Computed values

Task: estimate the PET-OMat-S (machine-learned potential) result for Co3GaVSe8 (space group R3m).
Answer: volume 19.6 Å³ per atom

Task: estimate the PET-OMat-S (machine-learned potential) result for Ag3Ga2AlSeS5 (space group P1).
Answer: volume 22.5 Å³ per atom

Task: estimate the r2SCAN+SOC result for YTi3N4 (space group P63/mmc).
Answer: volume 10.5 Å³ per atom

Q: What does MACE-MPA-0+D3(BJ) (machine-learned potential) give for SrAg2SiS3Se (space group P1)?
A: The volume is 21.6 Å³ per atom.

Task: estimate the r2SCAN meta-GGA result for Ca2BiInS5 (space group Cmc21) (at p = 2 GPa).
Answer: volume 22.8 Å³ per atom

Q: What does r2SCAN meta-GGA give for Y2Si2O7 (space group P21/m)?
A: The volume is 12.9 Å³ per atom.
When it is measured, the volume is 12.79 Å³/atom (diffraction).

Q: What does OFR2 give for Sc2PbSb (space group Cmcm)?
A: The volume is 24.8 Å³ per atom.

Q: What does DFT (PBEsol) give for Li3GaN2 (space group Ia-3) (-2% biaxial strain in the (110) plane)?
A: The volume is 8.8 Å³ per atom.
In experiments on unstrained Li3GaN2 (Ia-3), the volume is 9.20 Å³/atom (diffraction).

Task: estimate the PET-MAD-S 1.6 (machine-learned potential) result for RbNaPo (space group P4/nmm).
Answer: volume 39.4 Å³ per atom

Q: What does HSE06 hybrid DFT give for Cs3KAg2Sb2 (space group Pm)?
A: The volume is 41.3 Å³ per atom.

Task: estimate the DFT (PBEsol) result for NaHg2GaS4 (space group C2).
Answer: volume 24.2 Å³ per atom

Q: What does DFT (PBEsol) give for HfTiP (space group P-62m)?
A: The volume is 15.7 Å³ per atom.

Task: estimate the PET-OMat-S (machine-learned potential) result for Ba2IrPtIn4 (space group Amm2) (-1% uniaxial strain parallel to [010]).
Answer: volume 27.5 Å³ per atom

Task: estimate the DFT (PBEsol) result for Ta3Ru2 (space group R-3m).
Answer: volume 16.4 Å³ per atom

Task: estimate the r2SCAN meta-GGA result for Zr2FeRh (space group P4/mmm).
Answer: volume 17.0 Å³ per atom

Q: What does DFT (PBEsol) give for eta-Cu2In (space group P63/mmc)?
A: The volume is 14.7 Å³ per atom.

Q: What does DFT-LDA give for YGaN2 (space group R-3m)?
A: The volume is 11.5 Å³ per atom.

Task: estimate the DFT-LDA result for HfSe2 (space group R-3m).
Answer: volume 24.2 Å³ per atom

Task: estimate the r2SCAN meta-GGA result for Na3LuCl6 (space group R3).
Answer: volume 25.5 Å³ per atom

Task: estimate the vdW-DF2 result for SrCa2WN4 (space group Pmn21).
Answer: volume 18.7 Å³ per atom
When SrCa2WN4 (Pbca) is measured, the volume is 16.82 Å³/atom (diffraction).

Q: What does DFT (PBEsol) give for BaSrAgP (space group F-43m)?
A: The volume is 27.7 Å³ per atom.

Task: estimate the DFT (PBEsol) result for Ba2LuScAu2Te6 (space group C2/m).
Answer: volume 29.5 Å³ per atom

Q: What does HSE06 hybrid DFT give for Li2AgTaSe2S2 (space group Fmm2)?
A: The volume is 24.0 Å³ per atom.

Task: estimate the PET-MAD-S 1.6 (machine-learned potential) result for Zn2InSb2 (space group I4/mmm) (under biaxial strain of -2.4% in the (110) plane).
Answer: volume 24.8 Å³ per atom

Task: estimate the r2SCAN+rVV10 result for As2TeSeBr2 (space group Pm).
Answer: volume 28.0 Å³ per atom

Q: What does optB88-vdW give for α-Li3Sb?
A: The volume is 20.0 Å³ per atom.
In the lab, it shows a volume of 19.88 Å³/atom (diffraction).

Q: What does r2SCAN meta-GGA give for MgCdZnHgTe4 (space group Pmm2)?
A: The volume is 33.1 Å³ per atom.

Q: What does HSE06 hybrid DFT give for BaSr3O3 (space group Imm2) (under biaxial strain of -1% in the (001) plane)?
A: The volume is 27.5 Å³ per atom.

Task: estimate the r2SCAN meta-GGA result for ordered LaGe0.25Si0.75 (space group Pmm2) (under biaxial strain of +1.5% in the (001) plane).
Answer: volume 26.8 Å³ per atom

Task: estimate the PET-MAD-S 1.6+D3(BJ) (machine-learned potential) result for C20F18N4 (space group P-1).
Answer: volume 12.0 Å³ per atom

Task: estimate the MACE-MPA-0 (machine-learned potential) result for Ba3CaSn2O9 (space group P-3m1) (under biaxial strain of -1% in the (10-10) plane).
Answer: volume 15.6 Å³ per atom

Q: What does r2SCAN meta-GGA give for Ru2Sn3Pb (space group Fmm2)?
A: The volume is 20.1 Å³ per atom.